DFT results

Q: What does DFT-HSE06 give for PdCuAs [#216]?
A: The volume is 16 Å^3/atom.

Task: estimate the mBEEF result for NaBeAs [P-6m2].
Answer: volume 19 Å^3/atom
As measured, NaBeAs (P63/mmc) has a volume of 18.85 Å³/atom (diffraction).

Task: estimate the BLYP result for Pt2TiMgSr [#119].
Answer: volume 23 Å^3/atom

Q: What does MACE-MPA-0+D3(BJ) (machine-learned potential) give for Bi2BaO4 [#12] (pressure: 6 GPa)?
A: The volume is 17 Å^3/atom.